Task: estimate the PBE result for MnCoPt2 (space group Pmmm).
Answer: a-axis length 2.747 Å, b lattice parameter 3.711 Å, cell parameter along the c axis 5.480 Å, density ρ 14.98 g cm⁻³ and mean nearest-neighbour (NN) spacing 2.679 Å

Task: estimate the r²SCAN result for Ti2CSi (space group #59) (lattice fixed to that of Zr2CSi).
Answer: mean nearest-neighbour (NN) spacing 2.316 Å and average of the 6 shortest interatomic distances from the Ti site 2.562 Å

Q: What does LDA give for SnHfO4 (space group #65) (lattice fixed to that of HfGeO4) (remark: without LO-TO splitting)?
A: The ω_max(Γ) is 937 1/cm.

Q: What does PBE give for Ga5Ni3Er2 (space group #72)?
A: The a-axis length is 9.763 Å, the b lattice parameter is 12.30 Å and the cell parameter along the c axis is 5.476 Å.

Q: What does r²SCAN give for HfPbSr2O6 (space group #225)?
A: The average volume per atom is 14.5 Å^3/atom.

Task: estimate the HSE06@PBE result for CaAl2Si2-type Cd2BaAs2.
Answer: calculated minimum direct band gap 0.699 eV
In the lab, Cd2BaAs2 (P-3m1) shows a band gap of 0.73 eV (powder, photoluminescence).

Q: What does PET-OMat-S (machine-learned potential) give for LaNi2Ge2 (space group I4/mmm) (-1% uniaxial strain along [001])?
A: The average volume per atom is 17.5 Å^3/atom.

Task: estimate the r²SCAN result for VTa2C3 (space group #71) (+2.4% (001) biaxial strain).
Answer: density of electronic states g(E) within roughly 0.2 eV on either side of the Fermi level 0.462 states/eV per atom, strain-induced change in total energy 24.70 meV/atom and average in-plane stress (σ_xx + σ_yy)/2 (tensile > 0) 15.06 GPa